DFT results

MACE-MPA-0 (machine-learned potential) predicts that LiSnNO [#29] has a V/N of 13.5 A^3/atom.
HSE06@PBE gives CsSr2AsCl2 [P-6m2] a calculated lowest direct bandgap of 1.169 eV.
SCAN predicts that a 2D form of SnCdSe₂ (lattice fixed to that of SnHgSe₂) (remark: doubtful) has an EA of 3.82 eV.
PBEsol gives Ni₂GaSb [#31] a lattice parameter a of 3.669 Å, a cell length b of 5.503 Å, a c-axis lattice parameter of 5.839 Å, a D_calc of 8.703 g/cm³, an average nearest-neighbour interatomic distance of 2.423 Å and a shortest Sb–neighbor distance in the first coordination shell of 2.471 Å.
PBEsol gives In2O3 [Pbcn] (remark: without LO-TO splitting) a top zone-centre optical mode of 598 cm-1. When In2O3 (cubic bixbyite, Ia-3) is measured, the highest zone-centre phonon is 628 cm⁻¹ (powder, 300 K, Raman scattering).
spline MEAM (force field) gives Si-XII (remark: doubtful: this method may have relaxed the cell to another structure than the given one) a V/N of 17.0 A^3/atom. When Si (Fd-3m) is measured, the volume is 20.02 Å³/atom (diffraction).
rev-vdW-DF2 predicts that CrSBr [#59] (pressurized to 4 GPa) has a lattice parameter a of 3.478 Å, a cell length b of 4.672 Å, a c-axis lattice parameter of 7.297 Å, a D_calc of 4.591 g/cm³, an average nearest-neighbour interatomic distance of 2.398 Å and a shortest Cr–neighbor distance in the first coordination shell of 2.362 Å. As measured, CrSBr (Pmmn) at ambient pressure has a density of 4.148 g/cm³ (single crystal, 100 K, single-crystal XRD). As measured, CrSBr (orthorhombic FeOCl-type, Pmmn) has a = 3.507, b = 4.748, c = 7.934 Å (160 K, Pmnm setting, neutron powder diffraction, on the paper's own axes).
PBEsol predicts that Y₂WO₆ [#64] has a V/N of 12.8 A^3/atom. In experiments on Y2WO6 (P212121), the volume is 12.98 Å³/atom (diffraction).
PBEsol predicts that L12 TiNi3 [Pm-3m] has a mean carrier speed at the Fermi energy of 2.487 10⁵ m/s, a Voigt–Reuss–Hill shear modulus of 106.8 GPa, a modulus of elasticity (Hill average) of 274.7 GPa, a C11 of 318.2 GPa, a C12 of 161.2 GPa and a C44 of 131.3 GPa.
PBE predicts that Sb2ClBr5 [Amm2] has a hole effective mass (harmonic mean over directions) of 1.380 m0.
PBE0@PBE predicts that ordered Ba₀.₅Sr₀.₅PbO₃ [#44] ([100]–[010] shear strain: +3%) has a calculated lowest direct bandgap of 1.479 eV.
PET-OMat-S (machine-learned potential) gives SnGeSe2 [P4/mmm] a formation energy from the elements of -0.29 eV per atom.
HSE06 predicts that Pb2TiSnO6 [P4/mmm] (at 15 GPa) has a calculated bandgap of 2.93 eV.
PW91 gives cubic PbZrO3 [Pm-3m] a calculated bandgap of 2.45 eV.
LDA predicts that monoclinic NiP₂ [#15] ((100) biaxial strain, ε = -1.6%) has a lowest optical phonon frequency at Γ (imaginary shown as negative) of 82.40 cm-1.
PBE predicts that ordered CaMg₀.₅Zn₁.₅O₃ [#146] has a V/N of 13.9 A^3/atom.
LDA predicts that R-Nb₂O₅ [#12] ((001) biaxial strain, ε = -1%) has a strain energy of 3.617 meV/atom and an average in-plane normal stress (+ tensile, − compressive) of -4.296 GPa.
PBE predicts that ordered Cd₀.₂₅Hg₀.₇₅S₀.₂₅Te₀.₇₅ [#25] has a lowest optical phonon frequency at Γ (imaginary shown as negative) of 15.69 cm-1.
r2SCAN predicts that BaSb₂ [#191] has a V/N of 36.6 A^3/atom. In the lab, BaSb2 (P21/m) shows a volume of 35.13 Å³/atom (diffraction).
PBE+D3(BJ) predicts that CsK3Cl4 [R-3m] has a CBM effective mass of 0.44 m0.
r2SCAN gives K₃ClI₂ [#164] ((112̄0) biaxial strain, ε = +2.4%) a V/N of 40.9 A^3/atom.
HSEsol gives ordered RbBr₀.₇₅Cl₀.₂₅ [#221] a calculated lowest direct bandgap of 5.384 eV.
PBE+D3(BJ) predicts that ordered AlP₀.₂₅As₀.₇₅ [#115] has a bulk modulus B of 76 GPa.
PBE gives CsRbH2 [P4/mmm] a C13 of 4.15 GPa, a C33 of 21.98 GPa, a C44 of 6.56 GPa, a ν_VRH of 0.203, a vL (polycrystal) of 2.594 km s⁻¹ and an isotropic aggregate VS of 1.584 km s⁻¹.
HSE06 predicts that a 2D form of ordered Hf₀.₅Ti₀.₅S₂ (lattice fixed to that of HfTiSe₄) has a calculated bandgap of 1.65 eV.
r²SCAN+SOC gives a 2D form of GaS (in-plane strain: +2.4%, biaxial) an E_vac − E_VBM of 6.28 eV.
B3LYP predicts that KGaF₄ [#119] has a calculated lowest direct bandgap of 7.809 eV.
PBEsol predicts that YCu₂InO₄ [#164] (remark: doubtful) has a hole effective mass (harmonic mean over directions) of 3.474 m0.
PBE gives SnSi₅C₆ [#156] ((0001) biaxial strain, ε = +2.4%) a strain along the (0001) plane normal of -0.515 %.
EAM (force field) gives WTaCuAl₅ [#123] a C11 of 125.6 GPa, a C12 of 148.8 GPa, a C13 of 102.7 GPa, a C33 of 133.7 GPa and a C44 of 44.23 GPa.
PBEsol predicts that Ga₂NP [#115] has a D_calc of 4.981 g/cm³, an average nearest-neighbour interatomic distance of 2.099 Å, a lattice parameter a of 3.523 Å, a c-axis lattice parameter of 4.954 Å and an avg. NN distance at the Ga site (4 neighbors) of 2.160 Å.
PBE gives GaAlSe₃ [#148] a formation energy from the elements of -0.59 eV per atom.